With HSE06, we obtain for triclinic IrBaO4 (P-1) a calculated direct band gap of 1.80 eV and a calculated band-gap energy (incl. SOC) of 1.77 eV.
Calculations on CsErZnTe3 (Cmcm) with HSE06 (remark: 4f levels left out) yield a calculated direct band gap of 2.14 eV. Measurements on it find a band gap of 2.12 eV (approximate value).
Calculations on orthorhombic Sc2Ba2O5 (Ima2) with r2SCAN yield a calculated direct band gap of 3.22 eV.
With r2SCAN, we obtain for trigonal Co2Ba4O9 (P-3m1) a calculated direct band gap of 0.30 eV.
Calculations on monoclinic KAsTe2 (C2) with HSE06 yield a calculated direct band gap of 1.43 eV.
Calculations on tetragonal HgMgSi2P4 (I-4) with HSE06 yield a calculated direct band gap of 2.22 eV and a calculated band-gap energy (incl. SOC) of 2.19 eV.
Calculations on kesterite ZnAg2SiSe4 with HSE06 yield a calculated direct band gap of 1.97 eV, a ρ of 5.32 g cm⁻³ and a decomposition energy ΔE_d (compound minus competing phases) of -4 meV atom⁻¹.
Calculations on monoclinic diindium pentatelluride (C2/c) with HSE06+D3 yield a calculated direct band gap of 1.31 eV, a ρ of 6.42 g cm⁻³ and a decomposition energy ΔE_d (compound minus competing phases) of -2 meV atom⁻¹.
Calculations on ilmenite-type cadmium metagermanate with HSE06 yield a calculated direct band gap of 3.54 eV, a calculated band-gap energy (incl. SOC) of 3.37 eV, a ρ of 6.85 g cm⁻³ and a decomposition energy ΔE_d (compound minus competing phases) of 24 meV atom⁻¹. As measured, CdGeO3 (diopside type, C2/c) has a density of 5.7 g/cm³ (direct density measurement).
Calculations on cubic ZnHg3S4 (P-43m) with HSE06 yield a calculated direct band gap of 1.04 eV.
With HSE06, we obtain for orthorhombic GaY3O6 (Cmc21) a calculated direct band gap of 5.60 eV. In the lab, it shows a band gap of 5.49 eV (powder, UV-visible absorption).
Calculations on triclinic In3CdAsTe4 (P1) with HSE06 yield a calculated direct band gap of 1.35 eV.
With HSE06, we obtain for tetragonal In3CuSb2Te2 (P-4m2) a calculated direct band gap of 0.51 eV, a ρ of 5.73 g cm⁻³ and a decomposition energy ΔE_d (compound minus competing phases) of 9 meV atom⁻¹.
Calculations on LiNbO2 (P63/mmc) with r2SCANh yield a calculated direct band gap of 2.40 eV, a calculated band-gap energy (incl. SOC) of 2.34 eV, a ρ of 5.80 g cm⁻³ and a decomposition energy ΔE_d (compound minus competing phases) of -122 meV atom⁻¹.
With HSE06, we obtain for trigonal Cd2SeS (P3m1) a calculated direct band gap of 1.69 eV, a ρ of 5.13 g cm⁻³ and a decomposition energy ΔE_d (compound minus competing phases) of 8 meV atom⁻¹.
With HSE06, we obtain for cubic scandium pyrogermanate (Fd-3m) a calculated direct band gap of 5.71 eV and a calculated band-gap energy (incl. SOC) of 5.60 eV.
Calculations on trigonal La2SeS2 (P-3m1) with HSE06 yield a calculated direct band gap of 3.16 eV.
Calculations on Ag2HgGeSe2S2 (C2) with HSE06 yield a calculated direct band gap of 0.93 eV.
With HSE06+D3, we obtain for trigonal Pb2Sb2Te5 (P-3m1) a calculated direct band gap of 0.48 eV, a ρ of 7.66 g cm⁻³ and a decomposition energy ΔE_d (compound minus competing phases) of 13 meV atom⁻¹.
Calculations on orthorhombic Zn2LiF5 (Cmcm) with HSE06 yield a calculated direct band gap of 6.92 eV.
Calculations on Ta2Te9 (P-1) with HSE06 yield a calculated direct band gap of 0.92 eV.
With HSE06, we obtain for β-lithium orthotantalate (C2/c) a calculated direct band gap of 6.38 eV, a calculated band-gap energy (incl. SOC) of 6.26 eV, a ρ of 5.92 g cm⁻³ and a decomposition energy ΔE_d (compound minus competing phases) of -21 meV atom⁻¹. Measurements on it find a smallest direct gap of 4.85 eV (diffuse reflectance).
Calculations on antifluorite Mg2Ge (Fm-3m) with r2SCAN yield a calculated direct band gap of 1.67 eV. As measured, it has a smallest direct gap of 1.6 eV (fluorite, Γ15 to Γ1 transition, from optical spectra).
Calculations on zinc aluminate spinel (Fd-3m) with HSE06 yield a calculated direct band gap of 5.99 eV, a ρ of 4.62 g cm⁻³ and a decomposition energy ΔE_d (compound minus competing phases) of -70 meV atom⁻¹. In experiments on it, the density is 4.62 g/cm³ (gahnite, 298 K).